Q: What does PBEsol+DMFT give for D019 Fe3Ga in P63/mmc (+3% biaxial strain in the (0001) plane, other dimensions held)?
A: The theoretical band gap Eg is 0.00 eV.

Task: estimate the HSE06 result for Ba₂HfSnS₆ in Pmn2₁.
Answer: theoretical band gap Eg 2.20 eV

Task: estimate the r2SCAN-L result for W₂AlPt in Pmmm.
Answer: DOS near EF (about ±0.2 eV) 0.501 states/eV per atom and average electron speed at the Fermi level 3.454 10⁵ m/s

Task: estimate the WC result for an atomically thin sheet of SnSe (biaxial strain ε∥ = +3%).
Answer: electron affinity 3.67 eV

Q: What does HSE06 give for LuAg5 in C2/m (remark: without LO-TO splitting)?
A: The highest optical phonon frequency at Γ is 140 cm-1.

Q: What does r2SCAN give for Zr₄FeAl₂O in P3̄m1?
A: The E_form is -0.73 eV atom⁻¹.

Q: What does r2SCAN give for ScTiFe₂C in P4/mmm (using the ScMnFe₂C cell parameters)?
A: The theoretical band gap Eg is 0.00 eV.

In experiments on unstrained LaAlO3 (perovskite, R-3c), the band gap is 5.6 eV.
Q: What does HSE06 give for rhombohedral LaAlO3 in R-3c (+1.5% shear strain between [0001] and [11-20])?
A: The theoretical band gap Eg is 5.07 eV.

In experiments on unstrained RbCl (Fm-3m), the Young's modulus is 19 GPa (polycrystal, 298 K). In experiments on unstrained RbCl (NaCl type, Fm-3m), the C44 is 4.93 GPa (single crystal, 4.2 K). In experiments on unstrained RbCl (cubic, Fm-3m), the shear modulus is 7.5 GPa (polycrystal, 293 K) and the C12 is 6.2 GPa (298 K). In experiments on unstrained RbCl (rock salt, Fm-3m), the C11 is 36.45 GPa (single crystal).
Task: estimate the r2SCAN result for RbCl in Fm3̄m (using the KCl cell parameters).
Answer: Hill shear modulus 9.78 GPa, Hill-averaged Young's modulus 26.76 GPa, stiffness matrix element C11 83.70 GPa, stiffness matrix element C12 8.81 GPa and stiffness matrix element C44 2.08 GPa

Task: estimate the mBJ result for Cu2CdGeTe4 in I-42m.
Answer: theoretical band gap Eg 0.34 eV

Measurements on SiS2 (I-42d) at ambient pressure find a volume of 21.34 Å³/atom (diffraction).
Q: What does PET-MAD-S 1.6 (machine-learned potential) give for HP3-SiS₂ (at 6 GPa)?
A: The mean atomic volume is 19.1 Å^3/atom.

Task: estimate the vdW-DF result for WMoAs₂Br₂ in P3m1 (under biaxial strain of -1% in the (0001) plane).
Answer: electron effective mass 0.49 m_0

In the lab, MnAu2 (I4/mmm) shows an ordered moment of 3.5 μB (for Mn).
Q: What does PBEsol+SOC give for MnAu₂ in I4/mmm?
A: The DOS near EF (about ±0.2 eV) is 0.314 states/eV per atom, the largest on-site spin moment is 3.748 μ_B and the largest magnitude of the atomic orbital moment μL is 0.014 μ_B.

When SrO (Fm-3m) at ambient pressure is measured, the electron mass is 0.77 m_e (polaron, Hall mobility).
Task: estimate the rSCAN result for B2 SrO (at 15 GPa).
Answer: electron effective mass 0.47 m_0

Task: estimate the r2SCAN result for MgPbSn₂Te₄ in Imma (ordered, space group Imma, 46% unlike pairs).
Answer: E_form -0.47 eV atom⁻¹

Q: What does r2SCAN give for Be3ZnSTe3 in R3m?
A: The Hill shear modulus is 40.28 GPa, the Hill-averaged Young's modulus is 99.59 GPa, the stiffness matrix element C11 is 121.9 GPa, the stiffness matrix element C12 is 34.83 GPa and the stiffness matrix element C13 is 30.74 GPa.

Q: What does r2SCAN give for Ba2LiIn7 in P-4m2?
A: The ρ is 6.110 g/cm3, the mean NN distance is 3.068 angstrom, the lattice constant a is 4.882 angstrom, the unit-cell parameter c is 12.37 angstrom and the mean Li-site bond distance (CN = 4) is 2.920 angstrom.

Q: What does PBEsol give for CaBi2NbO6 in R3?
A: The DOS near EF (about ±0.2 eV) is 0.217 states/eV per atom.

Q: What does MACE-MPA-0 (machine-learned potential) give for Ca3TiAl2O9 in P-3m1?
A: The E_form is -2.93 eV atom⁻¹.

Task: estimate the revTPSS result for ZrTiVN₃ in P3m1 (under biaxial strain of +0.8% in the (0001) plane).
Answer: DOS near EF (about ±0.2 eV) 0.529 states/eV per atom, energy difference ΔE with respect to the unstrained lattice 1.530 meV/atom and average in-plane stress (tensile positive) 3.561 GPa

Q: What does LDA give for MgHgS₂ in P3m1?
A: The stiffness matrix element C13 is 50.46 GPa, the stiffness matrix element C33 is 91.16 GPa, the stiffness matrix element C44 is 11.76 GPa, the Voigt-Reuss-Hill Poisson ratio ν_VRH is 0.402, the speed of sound (longitudinal, polycrystalline) is 4.011 km s⁻¹ and the vt (polycrystal) is 1.625 km s⁻¹.

Q: What does N12 give for RhNi₃Ag₄ in R3m?
A: The DOS near EF (about ±0.2 eV) is 1.107 states/eV per atom, the spin polarisation near the Fermi level is -24.17 % and the largest on-site spin moment is 0.491 μ_B.

Q: What does PBEsol give for ZnHg₄Se₂Te₃ in I4̄m2 (under biaxial strain of +0.5% in the (001) plane)?
A: The mean atomic volume is 31.1 Å^3/atom.

Task: estimate the r2SCAN result for BaSr3SeTe3 in Amm2 (-1% biaxial strain in the (010) plane) (remark: doubtful).
Answer: electron effective mass 0.37 m_0